Calculated properties

Crystal  Space group  Case  Theory  Remark  Result  measured
TaMgLaSrO6(111) surface  P21  -  DFT (r2SCAN)  -  surface formation energy 1.39 J/m^2  -
VO(AsO4)  Pnma  -  r2SCAN+rVV10  -  EST (electron) 0.49 eV; self-trapped electron level depth 1.14 eV; self-trapping energy EST of an electron polaron on a metal or metalloid atom 0.49 eV  -
CaAl4O7 (CA2)  Cmcm  -  DFT (r2SCAN)  -  net magnetic moment μ 0.00 μB per atom  -
Fe4B(212) surface  P-421c  -  DFT (r2SCAN)  -  surface formation energy 2.32 J/m^2  -
RaCO3  P21/m  -  r2SCAN+rVV10  -  volume per atom 16.6 Å³ per atom  -
YNiGa2  Cmcm  compare: structure  RPBE against the same structure relaxed again  -  RPBE energy above the lower-energy polymorph in the attempt's report -4 meV atom⁻¹  -
BiFeO3 (BFO)  Pcca  -  r2SCAN+U  -  volume per atom 14.3 Å³ per atom  BiFeO3 (R3c): volume 12.48 Å³/atom (diffraction)
Os4Ta3Li(101) surface  I4/mmm  -  DFT (r2SCAN)  -  WF 4.26 eV  -
DyRbO2(0001) surface  P63/mmc  -  HSE06, as a correction to r2SCAN  4f levels left out  HSE06 E_vac − E_VBM at the most stable surface 2.17 eV; HSE06 electron affinity -3.11 eV  -
IrNi40CuTe32  Pm  -  DFT (r2SCAN)  the magnetic order is undecided  net magnetic moment μ 0.07 μB per atom  -
Al2Te2Se  Cmc21  -  r2SCAN+rVV10  -  net magnetic moment μ 0.00 μB per atom  -
Zn2Hg2Ag3(107) surface  I4/mmm  -  DFT (r2SCAN)  -  WF 4.43 eV  -
Ga8Pt3Tm3(110) surface  Immm  -  DFT (r2SCAN)  -  WF 3.72 eV  -
double perovskite Ba2ScTaO6  Fm-3m  -  DFT (r2SCAN)  -  formation enthalpy -3.50 eV atom⁻¹  -
Ca3Ni2Ge2Se3  I4/mmm  -  r2SCAN+rVV10  -  calculated VBM–CBM gap 0.00 eV  -
Mo2SiS6  Cmm2  -  r2SCAN+rVV10  -  crystallographic density Dx 3.43 g/cm^3; decomposition energy (negative if stable) 72 meV atom⁻¹; E_coh 4.76 eV atom⁻¹  -